Computed values

Q: What does HISS give for tetragonal Sr₅LaMg₂Ag₄ [#139]?
A: The mean atomic volume is 33 A^3/atom.

Q: What does rVV10 give for Sn3SSe5 [P3m1]?
A: The mean atomic volume is 26 A^3/atom.

Q: What does GAM give for tetragonal SnC [#136]?
A: The mean atomic volume is 17 A^3/atom.

Task: estimate the r2SCAN+D3(BJ)-ATM result for orthorhombic BeZn₂S₃ [#44] (under 6 GPa).
Answer: mean atomic volume 16 A^3/atom

Task: estimate the PET-OMat-S (machine-learned potential) result for tetragonal Hf₄PbSiAs₆ [#121].
Answer: mean atomic volume 20 A^3/atom

Task: estimate the rVV10 result for PdTeO3 [P21/m].
Answer: mean atomic volume 16 A^3/atom

Q: What does DFT-r2SCAN give for RbTlIn2Cl4 [P2/m] (+3.6% biaxial strain in the (010) plane)?
A: The mean atomic volume is 35 A^3/atom.

Task: estimate the PET-OMAD-S (machine-learned potential) result for cubic SrAu₅ [#216].
Answer: mean atomic volume 20 A^3/atom
As measured, SrAu5 (P6/mmm) has a volume of 21.10 Å³/atom (diffraction).

Task: estimate the DFT-HSE06 result for RuPtO4 [Cmmm].
Answer: mean atomic volume 10 A^3/atom

Task: estimate the SevenNet-l3i5 (machine-learned potential) result for Y2ScRh3Ni3In3 [Imm2].
Answer: mean atomic volume 18 A^3/atom

Task: estimate the DFT-PBEsol result for rhombohedral Be₃Cd₅S₈ [#160].
Answer: mean atomic volume 21 A^3/atom

Task: estimate the vdW-DF-cx result for wolframite-type ScTaO₄.
Answer: mean atomic volume 12 A^3/atom

Task: estimate the DFT-r2SCAN result for cubic Pd₂AgSn [#225].
Answer: mean atomic volume 17 A^3/atom

Q: What does DFT (LDA) give for orthorhombic Co₂SnPb₃ [#42]?
A: The mean atomic volume is 19 A^3/atom.

Task: estimate the MACE-MPA-0+D3(BJ) (machine-learned potential) result for scheelite LuNbO4 [I41/a].
Answer: mean atomic volume 12 A^3/atom

Task: estimate the MACE-MPA-0 (machine-learned potential) result for orthorhombic TaSi₂ [#63].
Answer: mean atomic volume 15 A^3/atom
Experiment gives TaSi2 (P6422) a volume of 14.47 Å³/atom (diffraction).

Task: estimate the DFT-r2SCAN result for monoclinic MgZn₄Se₃Te₂ [#8] (-1% biaxial strain parallel to (001)).
Answer: mean atomic volume 25 A^3/atom

Task: estimate the DFT-r2SCAN result for rhombohedral MgCdZnS₃ [#160] (under uniaxial strain of -1% in the [112̄0] direction).
Answer: mean atomic volume 22 A^3/atom

Q: What does DFT-PBEsol give for trigonal CaHg₂ZnS₄ [#156]?
A: The mean atomic volume is 25 A^3/atom.

Q: What does DFT-r2SCAN give for trigonal CaCo₂O₆ [#162] (under uniaxial strain of +2.25% in the [112̄0] direction)?
A: The mean atomic volume is 11 A^3/atom.

Q: What does DFT-PBEsol give for CdZnSSe [Pmm2] (+1.2% biaxial strain in the (001) plane)?
A: The mean atomic volume is 24 A^3/atom.

Task: estimate the DFT-PBEsol result for Cr3Si-type Mo₃Sn.
Answer: mean atomic volume 16 A^3/atom

Task: estimate the DFT-r2SCAN result for CsCl-type NiMn (under uniaxial strain of -1.6% in the [110] direction).
Answer: mean atomic volume 12 A^3/atom
As measured, unstrained NiMn (Pm-3m) has a volume of 13.23 Å³/atom (diffraction).

Task: estimate the DFT-r2SCAN result for hexagonal CsICl₂ [#194].
Answer: mean atomic volume 53 A^3/atom
In the lab, CsICl2 (R-3m) shows a volume of 35.27 Å³/atom (diffraction).

Task: estimate the DFT-HSE06 result for trigonal LiInTe₂ [#164] (under uniaxial strain of +0.75% in the [112̄0] direction).
Answer: mean atomic volume 27 A^3/atom

Task: estimate the SCAN result for tetragonal Si₅GeSn₄ [#119] (under 8 GPa).
Answer: mean atomic volume 24 A^3/atom

Q: What does rev-vdW-DF2 give for ZrZnAl2 [Cmmm]?
A: The mean atomic volume is 17 A^3/atom.

Task: estimate the MS1 result for monoclinic AlVO₄ [#12].
Answer: mean atomic volume 11 A^3/atom

Task: estimate the PET-OMAD-S (machine-learned potential) result for rhombohedral YInS₂ [#166].
Answer: mean atomic volume 25 A^3/atom

Q: What does HISS give for monoclinic K₂TlGaSe₆ [#8]?
A: The mean atomic volume is 30 A^3/atom.

Q: What does DFT-PBEsol give for Li5H4F [R-3m]?
A: The mean atomic volume is 8 A^3/atom.

Task: estimate the DFT-PBEsol result for tetragonal MgLa₂ [#139].
Answer: mean atomic volume 31 A^3/atom